Calculated properties

## Ca₂Ag₁₇ in R3̄m, rhombohedral
RPBE results
remark: −0.94 eV and +0.13 eV on other faces
E_ads(O) from RPBE: 0.48 eV

## NaSr3SiS3 in P-1
DFT-r2SCAN results
shear elastic modulus: 21 GPa
E: 53 GPa

## ScHf₄N₄ in C2/m, monoclinic
DFT-r2SCAN results
incompressibility: 226 GPa

## Ca₅Pd₂Au in I4/mcm, tetragonal
DFT-r2SCAN results
formation energy from the elements: -0.6 eV/atom

## Sc₅As₃ in Pnma, orthorhombic
DFT-r2SCAN results
formation energy from the elements: -1.2 eV/atom

## Sc₃ReC₄(112) surface in Immm, orthorhombic
DFT-r2SCAN results
surface energy per unit area: 1.8 J/m²

## Pd₃As in P4₂/n, tetragonal
DFT-HSE06 results
formation energy from the elements: -0.5 eV/atom

## Li11Mg2N5 in P63/mmc
DFT-r2SCAN results
magnetic moment: 0.0 Bohr magnetons per atom

## TlMgF₃ (thallium magnesium fluoride) in Fd3̄m, cubic
r²SCAN+rVV10 results
volume per atom: 15 Å3/atom

## NaPtGa₂(101) surface in Pnma, orthorhombic
r²SCAN+rVV10 results
surface energy per unit area: 0.9 J/m²

## Bi₂Te₃ (bismuth telluride) in P6₃mc, hexagonal
DFT-HSE06 results
calculated band gap Eg: 1.0 eV
observed: Bi2Te3 (R-3m): band gap = 0.15 eV (300 K)

## C15 TiFe₂ in Fd3̄m, cubic
DFT-r2SCAN results
volume per atom: 13 Å3/atom
observed: TiFe2 (P63/mmc): volume = 12.89 Å³/atom (diffraction)

## RbBaHf₆N₉ in C2, monoclinic
DFT-r2SCAN results
volumetric mass density: 9.29 g/cm3
ΔE vs. competing phases: -24 meV atom⁻¹
energy of cohesion: 6.66 eV/atom

## AlN (aluminum nitride) in P4/nmm, tetragonal
r²SCAN+rVV10 results
volumetric mass density: 2.92 g/cm3
ΔE vs. competing phases: 603 meV atom⁻¹
energy of cohesion: 5.34 eV/atom
observed: AlN (P63mc): cohesive energy = 267 kcal/mol (four-coordinate structure); AlN (wurtzite, P63mc): density = 3.27 g/cm³ (ceramic)

## Cu₂WTe₄ in I4̄2m, tetragonal
the study of doping limits (r²SCAN+rVV10, against HSE06's band edges) results
p-type pinning energy relative to the VBM: 0.07 eV
n-type doping limit below the CBM: -0.16 eV

## Ir₉Zn₅GaSi₃ in P4mm, tetragonal
DFT-r2SCAN results
formation energy from the elements: -0.4 eV/atom